Computed values

Ni2PdBr6 (space group P-31m) by r2SCAN+rVV10 → formation energy -0.57 eV/atom
TaReTe$_{4}$ (space group No. 59) by r2SCAN+rVV10 → density 9.32 g/cm³, cohesive energy 4.64 eV/atom
Li2MoAl (space group P4/nmm) by r²SCAN → volume 17.3 Å³/atom
NiMnWO$_{6}$ (space group No. 102) by r2SCAN+U → computed band gap 1.61 eV
CePt$_{4}$Al$_{4}$ (space group No. 194) by r²SCAN → volume 17.7 Å³/atom
Li$_{3}$FeSiO$_{5}$ (space group No. 5) by PBE+U → formation energy -2.35 eV/atom
InSBr (indium sulfide bromide) (space group No. 11) by a fit to the RPA's screening (on r2SCAN's bands) → inverse range of the screening 1.21 Å⁻¹
CP$_{2}$O$_{3}$NF$_{3}$ (space group No. 1) by r2SCAN+D4 → density 2.10 g/cm³, energy above competing phases 206 meV/atom
NaCuS (space group No. 62) by HSE06 → computed band gap 2.57 eV
CsVF$_{3}$ (space group No. 166) by r2SCAN+U → magnetic moment 0.00 μB/atom
TiTaNi$_{6}$ (space group No. 187) by r²SCAN → shear modulus 97 GPa, Young's modulus 256 GPa
NaMgGaP2 (space group P3m1) by HSEsol → computed band gap 1.12 eV
MgCu$_{2}$ (space group No. 191) by r²SCAN → computed band gap 0.00 eV [measured: MgCu2 (Fd-3m): band gap 0 eV (metallic, no gap)]
LiBe3AlO5 (space group P63mc) by r²SCAN → density 3.19 g/cm³, energy above competing phases 29 meV/atom, cohesive energy 6.02 eV/atom
KCaAlF$_{6}$ (space group No. 131) by PBE → density 2.64 g/cm³, energy above competing phases 14 meV/atom, cohesive energy 4.99 eV/atom
Ru$_{3}$Sn (space group No. 223), spin-unpolarized by r²SCAN → computed band gap 0.00 eV
YPt4Al (space group Cmmm) by r²SCAN → computed band gap 0.00 eV
LaNbO$_{4}$ (lanthanum niobate) (space group No. 88) by HSE06 → computed band gap 5.87 eV [measured: LaNbO4 (C2/c): optical gap 4.35 eV (from a fit that allows for excitons, at an unstated temperature, by diffuse reflectance, on a powder)]
RbMnCrSe$_{2}$ (space group No. 119), transition: Curie by r2SCAN fit to orders → mean-field Curie temperature by the fit to orders 1840 K, Curie-Weiss temperature by the fit to orders -3088 K, magnon bandwidth by the fit to orders 217 meV
LiLaSn (space group No. 194) by r²SCAN → volume 27.0 Å³/atom
HfZrO4 (space group I41/a) by PBE → density 8.05 g/cm³, energy above competing phases 47 meV/atom, cohesive energy 7.58 eV/atom
Zn2WPN5 (space group Cc) by r²SCAN → magnetic moment 0.00 μB/atom
CoReO₄ (space group No. 12) by r2SCAN+U+rVV10 → formation energy -1.65 eV/atom
MoCoNi (space group No. 62) by PBEsol → volume 11.8 Å³/atom
HgVCl$_{3}$ (space group No. 194) by r2SCAN+U → magnetic moment 0.00 μB/atom
K$_{2}$AuBi (space group No. 63) by r2SCAN with spin-orbit coupling → inversion energy by r2SCAN (negative if inverted) 1.27 eV
LiNiRuO$_{4}$ (space group No. 10) by r2SCAN+U → largest atomic moment 1.61 μB, magnetisation 0.00 T, lead of parallel spins over the best other order -100 meV per magnetic atom
ReTcF$_{8}$ (space group No. 123) by r2SCAN+rVV10 → largest atomic moment 1.58 μB, magnetisation 0.00 T, lead of parallel spins over the best other order -135 meV per magnetic atom
YNi$_{4}$CuP$_{3}$ (space group No. 63) by r²SCAN → formation energy -0.74 eV/atom
Sr2HoWO6 (space group C2/m) by r2SCAN+U → density 7.40 g/cm³, energy above competing phases 12 meV/atom
BaZn(O$_{2}$)$_{2}$ (space group No. 122) by DD-r2SCANH with spin-orbit coupling → excess of the least direct gap over the band gap by DD-r2SCANH 0.17 eV
CuCr$_{2}$O$_{7}$ (copper(II) dichromate) (space group No. 63) by r2SCAN+U → largest atomic moment 0.66 μB, magnetisation 0.00 T, lead of parallel spins over the best other order -1 meV per magnetic atom